Benchmark for Na3ErCl6 (P21/c)

Volume
- calculated, r2SCAN+rVV10: 23.87 Å³/atom
- calculated, PBEsol: 24.5 Å³/atom
- calculated, CHGNet 0.3.0 (machine-learned potential): 25.84 Å³/atom
- measured: 25.21 Å³/atom (diffraction)